Q: What does GGA-PBEsol give for the (010) surface of La2OS2 (Pnma) (6.1 Å film)?
A: The calculated smallest direct gap is 2.017 eV.

Q: What does HSE06@PBE give for wurtzite gallium arsenide(10-10) surface (P63mc, no. 186) (film thickness 6.9 Å)?
A: The calculated smallest direct gap is 1.818 eV.
Experiment gives bulk GaAs (cubic, F-43m) a band gap of 1.42 eV (direct).

Q: What does LAK give for ordered In0.8Ga0.2P0.6As0.4 (R3m, no. 160)?
A: The calculated smallest direct gap is 0.650 eV.

Task: estimate the rev-vdW-DF2 result for MgPbO2 (P4mm, no. 99).
Answer: calculated smallest direct gap 1.626 eV

Task: estimate the PBE0@PBE result for ordered In0.5Al0.5N(110) surface (I-42d, no. 122) (film thickness 5.0 Å).
Answer: calculated smallest direct gap 2.481 eV
As measured, In0.5Al0.5N (alloy, wurtzite, P63mc) has an optical gap of 2.56 eV (film, sputtered on sapphire, degenerate n-type 10^20-10^21 cm-3, Burstein-Moss shifted).

Task: estimate the PBEsol0 result for Ba2ZnMoO6(110) surface (Fm-3m, no. 225) (film thickness 11.6 Å).
Answer: calculated smallest direct gap 3.914 eV

Q: What does HSE06@PBE give for CaCdBr4 (P2/m, no. 10)?
A: The calculated smallest direct gap is 4.135 eV.

Task: estimate the rSCAN result for the (111) surface of antifluorite Mg2Ge (Fm-3m) (3.7 Å film).
Answer: calculated smallest direct gap 0.980 eV
Measurements on bulk Mg2Ge (antifluorite, Fm-3m) find a smallest direct gap of 1.64 eV (E0 transition at k = 0, tentative assignment, electroreflectance).

Task: estimate the HSE06@PBE result for the (001) surface of InSe (Pnnm) (4.1 Å film).
Answer: calculated smallest direct gap 1.920 eV
In experiments on bulk InSe (rhombohedral, R3m), the smallest direct gap is 1.35 eV.

Task: estimate the r2SCAN meta-GGA result for 2H-SiC (P63mc).
Answer: calculated smallest direct gap 4.435 eV
Measurements on SiC (3C, F-43m) find a smallest direct gap of 6.0 eV (298 K).

Q: What does r2SCAN+rVV10 give for KLaTi2O6 (I-42m, no. 121)?
A: The calculated smallest direct gap is 2.350 eV.

Q: What does HSEsol give for silicon(111) surface (18.9 Å thick hydrogen-passivated film)?
A: The calculated smallest direct gap is 2.278 eV.
When bulk Si (diamond, Fd-3m) is measured, the smallest direct gap is 3.4 eV (approximate).

Q: What does GGA-PBE give for the (11-20) surface of MgZnO2 (P3m1) (9.9 Å film)?
A: The calculated smallest direct gap is 2.039 eV.
In the lab, MgZnO2 (alloy, P63mc) shows a band gap of 4.5 eV (film).

Task: estimate the HSE06@PBE result for Na2Li2TeSe (R3m).
Answer: calculated smallest direct gap 2.906 eV

Q: What does optB86b-vdW give for a freestanding sheet of Pt3SSe5 (Cm, no. 8) (1 layer thick)?
A: The calculated smallest direct gap is 1.362 eV.

Task: estimate the GGA-PBE result for Y2Sc3N5 (Immm, no. 71) (remark: doubtful: the gap is so narrow that the bands may be crossed or inverted).
Answer: calculated smallest direct gap 0.494 eV